Simulation summary

Rb$_{2}$CdGeSe$_{4}$ in C2
functional: evGW0@PBEsol
theoretical bandgap energy: 2.10 eV

InSb$_{2}$Se$_{4}$ in C2/m, C2/m ordering, 47% unlike pairs
functional: r2SCAN+D3(BJ)
density of states N(E) averaged over approximately E$_{F}$ ± 0.4 eV: 0.301 states/eV per atom
total energy with respect to the C2/m configuration with 40% unlike-atom pairs: -3.354 meV per atom

Li$_{2}$HgSnS$_{2}$Te$_{2}$ in C2, applied [010]–[001] shear of +3.6%
functional: LC-ωPBE
theoretical bandgap energy: 6.35 eV

Ti$_{2}$Fe$_{2}$RhPtAl$_{2}$ in P$\bar{4}$m2
functional: PET-OMat-S (machine-learned potential)
remark: without LO-TO splitting
highest-frequency Γ mode without LO–TO splitting: 402 cm⁻¹

Li2MgSn in F-43m
functional: r²SCAN
E$_{form}$: -0.39 eV/atom

Rb$_{3}$TaTe$_{4}$ in I$\bar{4}$3m, +3.6% equibiaxial strain in (001), other strain components zero
functional: PBEsol
theoretical direct band gap: 1.335 eV

cadmium metatantalate in C2/m
functional: HSE06
ρ: 7.812 g/cm^3
average distance from each atom to its closest neighbor: 1.915 Å
cell length a: 9.989 Å
cell length b: 3.797 Å
unit-cell parameter c: 7.105 Å
angle β between the conventional lattice vectors a and c: 115.9 °

La$_{4}$Pb$_{2}$O in I4/mmm, uniaxially strained by -1.2% along [100]
functional: PBEsol
density of states N(E) averaged over approximately E$_{F}$ ± 0.2 eV: 1.204 states/eV per atom
strain energy E$_{s}$: 1.382 meV per atom
stress along the uniaxial loading direction (positive for tension): -0.997 GPa

Zr$_{6}$PdSe$_{2}$ in P$\bar{6}$2m
functional: r²SCAN
atomic volume: 20.1 A^3/atom

kesterite CZTSe in I$\bar{4}$
functional: PET-OMat-S (machine-learned potential)
E$_{form}$: -0.39 eV/atom
experiment: formation enthalpy = -391.91 kJ/mol (298 K, calorimetry from elements)

CaV2O6 in C2/m, -0.5% uniaxial strain along [010]
functional: r²SCAN
cell length a: 10.12 Å
cell length b: 3.624 Å
unit-cell parameter c: 7.161 Å
ρ: 3.093 g/cm^3
average distance from each atom to its closest neighbor: 1.780 Å
smallest first-neighbour distance of calcium: 2.330 Å
experiment: CaV2O6 (C2/m): a = 10.049, b = 3.671, c = 7.033 Å (powder XRD, on the paper's own axes)

Cr$_{2}$NiAg in P4/mmm
functional: PBEsol
atomic volume: 12.7 A^3/atom